In2GaAlP3Bi (Cm) by MACE-MPA-0 (machine-learned potential) -> lowest q = 0 optical phonon frequency ν$_{opt}$ (minus sign if imaginary) 49.32 cm-1
ZnGaAlO4 (I-4) by GGA-PBEsol -> formation energy -2.12 eV/atom
ordered In$_{0.25}$Al$_{0.75}$P$_{0.5}$Sb$_{0.5}$ (No. 35) by r²SCAN -> unit cell dimension a 8.328 Å, b-axis length 8.392 Å, lattice parameter c 5.934 Å, mass per unit volume 4.014 g/cm3, nearest-neighbor distance averaged over all atoms 2.502 Å
Pd$_6$YZn (No. 123) by MACE-MPA-0 (machine-learned potential) -> lowest q = 0 optical phonon frequency ν$_{opt}$ (minus sign if imaginary) 75.97 cm-1
Co$_2$NbPt (No. 225) by HSE -> N(E) within ~0.2 eV of E$_F$ 0.387 states/eV per atom, spin polarization around the Fermi energy 22.80 %, highest spin moment of any atom 2.048 Bohr magnetons
CSc$_2$ (No. 227), keeping the Hf$_2$C lattice by HSE (remark: doubtful) -> calculated minimum direct energy gap 0.591 eV
Al$_2$As$_2$GaP (No. 119), +2% axial strain along [001] at fixed cross-section by vdW-DF3-opt1 -> energy difference ΔE with respect to the unstrained lattice 3.071 meV/atom, uniaxial stress σ (positive in tension) 2.224 GPa
FLuSe (No. 194) by GGA-PBEsol -> lowest q = 0 optical phonon frequency ν$_{opt}$ (minus sign if imaginary) 72.44 cm-1, average lattice thermal conductivity at 300 K 3.769 W/(m·K), basal-plane (⊥ c) lattice thermal conductivity at T = 300 K 3.826 W/(m·K), κ$_L$ along the c axis at 300 K 3.655 W/(m·K), mean κ$_{lat}$ of the monoisotopic crystal at T = 300 K 3.841 W/(m·K)
HfIrMgTl (No. 216) by RPA@r²SCAN -> formation energy -0.23 eV/atom
Al$_5$NP$_4$ (No. 160) by AM05 -> conduction-band effective mass 0.22 m0
Au3Bi2KRb2 (R-3m, #166), at p = 2 GPa by vdW-DF-cx -> volume 29.9 A^3/atom
BaMgPdSr (No. 160) by mBEEF -> N(E) within ~0.2 eV of E$_F$ 0.721 states/eV per atom
As$_2$CaLi$_4$ (No. 166) by GGA-PBEsol -> bulk modulus B$_0$ 42 GPa
AgIn$_2$Zr (No. 123) by WC -> N(E) within ~0.2 eV of E$_F$ 0.395 states/eV per atom, ⟨v$_F$⟩ 5.695 10⁵ m/s
GaAlN2 (R3m), +1% uniaxial strain along [11-20] by DD-r²SCANH -> calculated bandgap 4.54 eV
Al$_2$AsGaN$_2$ (No. 119) by revTPSS (remark: doubtful: it includes the strain energy of another functional's geometry) -> formation energy -0.51 eV/atom
TaCu3 (P4/mmm) by r²SCAN -> volume 13.5 A^3/atom
BiInS$_3$ (No. 36) by r²SCAN+rVV10 (remark: doubtful: it includes the strain energy of another functional's geometry) -> formation energy -0.62 eV/atom
Ba2AuP (R-3m) by DD-RSH-CAM -> calculated bandgap 1.22 eV
GeHfMg$_2$Se$_6$ (No. 146) by GGA-PBEsol -> volume 23.1 A^3/atom
ordered Hf$_{0.75}$Zr$_{0.25}$GeSb (No. 107), pressurized to 2 GPa by PET-OMat-S (machine-learned potential) -> lowest q = 0 optical phonon frequency ν$_{opt}$ (minus sign if imaginary) 77.59 cm-1
CsRbCaBrI3 (Imm2, orthorhombic) by GGA-PBEsol -> volume 45.1 A^3/atom
GeTe (No. 166) by r²SCAN+rVV10 -> volume 28.4 A^3/atom; vs measured: GeTe (Fm-3m): volume 27.16 Å³/atom (diffraction)
AgAlO2 (P63/mmc) by r²SCAN+D3(BJ) (remark: without LO-TO splitting) -> highest Γ-point phonon frequency 817 cm-1; vs measured: AgAlO2 (3-layer polytype, R-3m): highest zone-centre phonon 711 cm⁻¹ (powder, Raman)